BeO (No. 136) by r²SCAN -> volume 7.1 Å3/atom [measured: volume 6.97 Å³/atom (diffraction)]